formula  symmetry  theory  result  lab value
Sc(ClO4)(SO4)  Fmm2  PBE0  calculated least direct gap 6.55 eV; density 2.50 g/cm³  -
SrMgTiO4  P4mm  DFT-r2SCAN  calculated least direct gap 2.89 eV  -
cubic lithium bismuthide  Fm-3m  HSEsol  calculated least direct gap 1.74 eV; calculated band gap with spin-orbit coupling 0.22 eV; density 5.24 g/cm³; energy above competing phases -78 meV/atom  band gap = 0.7 eV (thermal gap), density = 5.03 g/cm³ (cubic, X-ray)
KCaSb  P4/nmm  DFT-HSE06  calculated least direct gap 2.34 eV  -
Sr3Ge2O4Se3  R3m  DFT-HSE06  calculated least direct gap 3.63 eV  band gap = 2.96 eV (trigonal)
SrTiN2  P21/c  DFT-HSE06  calculated least direct gap 2.83 eV  SrTiN2 (P4/nmm): band gap = 1.63 eV (polycrystal, optical absorption edge)
LiFeCr2O8  P-4  PBE0  calculated least direct gap 4.68 eV; density 1.90 g/cm³  -
KAlF4 (potassium tetrafluoroaluminate)  P4/mbm  DFT-HSE06  calculated least direct gap 9.57 eV  -
Zr2OSe3  P21/m  DFT-HSE06  calculated least direct gap 1.92 eV  -
Sr3MoO6  P21/c  DFT-PBE  calculated least direct gap 2.50 eV  -
Ca3V2O8 (calcium orthovanadate)  C2/m  DFT-r2SCAN  calculated least direct gap 4.03 eV  Ca3V2O8 (R3c): optical gap = 3.5 eV (fundamental absorption boundary, optical absorption)
LiGe3SbTe5  R3m  DFT-HSE06  calculated least direct gap 1.07 eV  -